Calculated properties

Compound	Space group	System	Theory	Result	experiment
Pd2In3	P-3m1	-	PET-OMat-S (machine-learned potential)	E$_f$ -0.47 eV atom⁻¹	formation enthalpy -276.2 kJ/mol (powder, 320 K, liquid-tin solution calorimetry)
TiMnV$_4$Mo$_2$	Pmmn	(2,2) superlattice	PET-OMat-S (machine-learned potential)	bulk modulus B$_0$ 184 GPa	-
indium nitride	F$\bar{4}$3m	-	TPSS	V/N 16.0 A^3/atom	InN (P63mc): volume 15.39 Å³/atom (diffraction)
chalcopyrite magnesium silicon phosphide	-	-	SCAN+rVV10	E$_f$ -0.52 eV atom⁻¹	-
HfTiWAl$_2$Ga	Cm	(1,1) superlattice	PBEsol	V/N 16.4 A^3/atom	-
rock-salt HgSe	Fm-3m	-	TM	density of electronic states g(E) within roughly 0.4 eV on either side of the Fermi level 0.458 states/eV per atom	-
ordered ZrTaSe₀.₅S₀.₅Te₃	P3m1, No. 156	superlattice with a 1 + 1 repeat	HSE06+D3(BJ)	theoretical energy gap 0.00 eV	-
W2B	I4/mcm	-	r2SCAN	lattice parameter a 5.562 Å; lattice parameter c 4.757 Å; calculated density 17.09 g/cm^3; mean nearest-neighbour (NN) spacing 2.381 Å; avg. distance from W to its 15 NNs 2.761 Å	a = 5.6, c = 4.7 Å (tetragonal), density 17.09 g/cm³
Na$_2$SrSeS	P$\bar{3}$m1	(4,4) superlattice	HSE06	calculated density 3.101 g/cm^3; mean nearest-neighbour (NN) spacing 2.873 Å; lattice parameter a 4.526 Å; lattice parameter c 29.55 Å; avg. distance from Se to its 7 NNs 2.996 Å; avg. distance from S to its 7 NNs 2.927 Å	-
Bi₂K₂RbCs₃	P3m1	-	HSE06	E$_f$ -0.42 eV atom⁻¹	-
hexagonal tantalum diboride	-	-	r2SCAN	bulk modulus B$_0$ 317 GPa	bulk modulus 336.3 GPa (AlB2-type hexagonal, powder, equation of state from high-pressure X-ray diffraction)
ZrTiCo$_4$	F$\bar{4}$3m	-	WC	density of electronic states g(E) within roughly 0.4 eV on either side of the Fermi level 1.326 states/eV per atom	-